TaRePb₂Si₂ (C2/m, #12)
functional: SevenNet-l3i5 (machine-learned potential)
volume: 18 Å³ per atom

S (P3₁21, #152)
functional: r²SCAN
volume: 27 Å³ per atom
measured: S (Fddd): volume = 25.76 Å³/atom (298 K, diffraction)

Nb₂WMoS₈ (Pmm2, #25), +1% (010) biaxial strain
functional: r2SCAN+rVV10
volume: 19 Å³ per atom

Sr₄Bi₃ (I4̄3d, #220)
functional: PBE
volume: 38 Å³ per atom
measured: volume = 36.81 Å³/atom (diffraction)